DFT results

Formula; Symmetry; System; Functional; Result; measured
MgTiGa2B3; R-3m; -; r2SCAN; "volumetric mass density 4.84 g cm⁻³; cohesive energy of the solid 4.86 eV per atom; density of states at the Fermi energy 0.225 per eV per atom"; -
hematite (Fe2O3); -; -; r2SCANh; cell volume per atom 10.0 Å3/atom; volume = 10.09 Å³/atom (diffraction)
Pd2FeGa; I4/mmm; -; r2SCAN; bulk modulus K 171 GPa; -
IrSiS; P2_1/c; -; r2SCAN+rVV10; formation enthalpy -0.72 eV per atom; -
InGa2Al3As6; P31m; -; r2SCAN; cell volume per atom 23.7 Å3/atom; -
La2AlIrO6 (11-2) surface; P2_1/c; -; r2SCAN; surface formation energy 1.52 J/m^2; -
Ta4MnSi3 (213) surface; I4/mcm; -; r2SCAN; surface formation energy 2.41 J/m^2; -
Li2Ba2(O2)3; P-1; -; derived from HSE06, and from the study of self-trapping (r2SCAN, with the carrier's self-interaction removed), with any spin-orbit correction; calculated Eg (incl. any SOC shift) − STH level depth 1.58 eV; -
Ca3SnO; P63/mmc; interstitial H; r2SCAN, against HSE06's band edges; ΔE_form(H_i, q = +1) at the VBM 1.12 eV; -
ScGa3O6; Pna2_1; -; r2SCAN; "hydrogenic donor binding energy 25.8 meV; effective donor Bohr radius aD 17.6 angstrom; static relative permittivity εr screening a point charge 15.8"; -
MgTiN2; Pmc2_1; -; r2SCAN; "volumetric mass density 3.64 g cm⁻³; E_compound − E_competing phases 48 meV/atom; cohesive energy of the solid 5.51 eV per atom"; -
o'-P2O5; Pnma; -; r2SCAN+rVV10; "hole self-trapping energy 1.09 eV; energy of the self-trapped hole level above the valence band maximum 2.62 eV"; -
NiCr3Ru4(BO3)8; P-1; -; r2SCAN; formation enthalpy -2.06 eV per atom; -
Mg8Be8Sn16BiP31; P1; -; r2SCANh; cell volume per atom 22.5 Å3/atom; -
Al2CS; Pm; -; r2SCAN; cell volume per atom 15.2 Å3/atom; -
CuGaSi2P4; I-42m; -; HSE06+D3; "calculated Eg (direct) 1.26 eV; calculated band gap with SOC 1.17 eV; volumetric mass density 3.65 g cm⁻³; E_compound − E_competing phases 36 meV/atom"; -